Formula	Space group	Case	Method	Remark	Result	observed
Tl3AsSe3	R3m	+2% biaxial strain in the (10-10) plane, other dimensions held	DFT (PBE)	-	E_strain 1.813 meV atom⁻¹; ⟨σ∥⟩ (tension positive) 0.429 GPa	-
tantala (Ta2O5)	Pmm2, #25	-	DFT (PBEsol)	-	length of lattice vector a 3.834 Å; b-axis lattice constant 7.310 Å; cell parameter along the c axis 6.188 Å; density 8.461 g/cm^3; mean NN distance 1.934 Å	Ta2O5 (rhombic): density = 8.2 g/cm³
nickel (Ni)	P63/mmc, #194	relaxed from P63/mmc	PET-OMat-S (machine-learned potential)	-	V/N 10.8 A^3/atom	Ni (Fm-3m): volume = 10.94 Å³/atom (293 K, diffraction)
HZO (HfZrO4)	P-4m2, #115	(001) in-plane biaxial strain of +1.6%	DFT (PBEsol)	doubtful	static dielectric constant ε0 178.5	Hf0.5Zr0.5O2 (alloy, mixed orthorhombic/tetragonal): static permittivity = 36 (298 K, 10 nm ALD film, oxygen-rich (10 s ozone dose), 1 kHz, zero bias, small-signal capacitance)
Sn3Pb3Si2	P3m1, #156	-	PBEsol+SOC	-	density of states N(E) averaged over approximately EF ± 0.2 eV 0.237 states/eV per atom	-
Sr2FeCoO6	P4/mmm	-	LAK	-	density of states N(E) averaged over approximately EF ± 0.2 eV 0.282 states/eV per atom; spin polarization P close to the Fermi level -39.19 %; largest local spin magnetic moment μ_spin 3.275 μB	-
TiGaSb	Fdd2, #43	(010) in-plane biaxial strain of +2.4%	DFT (LDA)	-	V/N 18.3 A^3/atom	-
GeSi3	P2/m, #10	+0.5% uniaxial strain parallel to [100]	PET-OMAD-S (machine-learned potential)	-	E_strain 0.259 meV atom⁻¹; applied uniaxial stress (σ > 0 for tension) 0.814 GPa	-
2H-gallium arsenide	-	-	HSE06@PBE	-	theoretical Eg 1.23 eV	GaAs (cubic, F-43m): band gap = 1.4 eV (298 K)
tin disulfide (SnS2)	-	sheet, uniaxially strained by +1% along a shortest lattice vector	PBEsol0	-	electron affinity (EA) 4.75 eV	-
TaSiC2	P63mc, #186	-	revPBE	-	density of states N(E) averaged over approximately EF ± 0.2 eV 0.361 states/eV per atom	-
MnPdAs	P-62m, #189	-	LAK	-	density of states N(E) averaged over approximately EF ± 0.2 eV 0.284 states/eV per atom; spin polarization P close to the Fermi level 59.22 %; largest local spin magnetic moment μ_spin 4.117 μB	-
gallium phosphide (GaP)	-	sheet, same cell size and shape as InP	DFT (r2SCAN)	-	Fermi-level density of states 0.374 states/eV per atom	-
HfSn2SiO8	Pmmm, #47	(001) in-plane biaxial strain of -2%	DFT (r2SCAN)	-	theoretical Eg (direct) 2.658 eV	-
Zr2CN	R-3m, #166	(0001) in-plane biaxial strain of +1%	rev-vdW-DF2	-	density of states N(E) averaged over approximately EF ± 0.2 eV 0.256 states/eV per atom; Fermi velocity averaged over the Fermi surface 8.030 10⁵ m/s	-
SnSi4C5	P3m1, #156	-	optB88-vdW	-	hole effective mass (harmonic mean over directions) 0.607 mₑ	-
SrCdPF	P4/nmm, #129	-	DFT (r2SCAN)	-	V/N 20.2 A^3/atom	-
Cd2HgSTe2	P3m1, #156	-	PET-MAD-S 1.6 (machine-learned potential)	without LO-TO splitting	ω_max(Γ) 242 cm^-1	-
WMoO6	C2/m, #12	-	PET-OMat-S (machine-learned potential)	-	V/N 14.1 A^3/atom	-
CoNiSi4	P4/mmm, #123	(001) in-plane biaxial strain of -4.5%	DFT (LDA)	without LO-TO splitting	ω_max(Γ) 458 cm^-1	-
calcium zirconate (CaZrO3)	Pnma, #62	same cell size and shape as CrZrO3	DFT (r2SCAN)	-	mean NN distance 2.042 Å; average Ca-site bond length (4 nearest neighbors) 2.119 Å	-
CuHfN2	P3m1	-4.5% uniaxial strain along [0001], other dimensions held	DFT (LDA)	doubtful	applied uniaxial stress (σ > 0 for tension) -19.10 GPa	-
In3Al2GaSe6	-	sheet, uniaxially strained by +1.5% along a shortest lattice vector	DFT (PBE)	doubtful	electron affinity (EA) 4.57 eV	-
Ba2YInSe5	Cmc21, #36	-	DFT (r2SCAN)	-	hole effective mass (harmonic mean over directions) 0.528 mₑ	-
Mn2Fe2PdNi3	Pmmm, #47	-0.75% uniaxial strain parallel to [010]	DFT (PBE)	-	net magnetization 1.84 Bohr magnetons per atom	-
Mg2InAl3O8	Cm, #8	(100) in-plane biaxial strain of -2.4%	PBEsol+D3(BJ)	-	theoretical Eg (direct) 3.307 eV	-
TiNbRu4IrAl3	Amm2, #38	(100) in-plane biaxial strain of -0.75%	DFT (r2SCAN)	-	E_strain 2.340 meV atom⁻¹; ⟨σ∥⟩ (tension positive) -3.233 GPa	-
TiNbCN	R3m, #160	[1-100]–[0001] shear strain: +1.12%	LAK	-	density of states N(E) averaged over approximately EF ± 0.2 eV 0.338 states/eV per atom	-
Pt6GeSi2	P-6, #174	at a pressure of 9 GPa	SCAN	-	density of states N(E) averaged over approximately EF ± 0.2 eV 0.197 states/eV per atom	-
CdPb3Cu2O6	P4mm, #99	-	rev-vdW-DF2	-	density 8.389 g/cm^3; mean NN distance 2.149 Å; length of lattice vector a 3.942 Å; cell parameter along the c axis 12.19 Å; average Pb-site bond length (4 nearest neighbors) 2.347 Å	-
moschelite (mercurous iodide)	-	-	HSE06@PBE	-	theoretical Eg (direct) 2.590 eV	-
Cd2Be2ZnTe5	R3m, #160	-	SevenNet-0 (machine-learned potential)	-	Hill shear modulus 13.61 GPa; E_VRH 37.01 GPa; elastic constant C11 64.70 GPa; elastic constant C12 34.22 GPa; elastic constant C13 30.74 GPa; elastic constant C33 73.98 GPa	-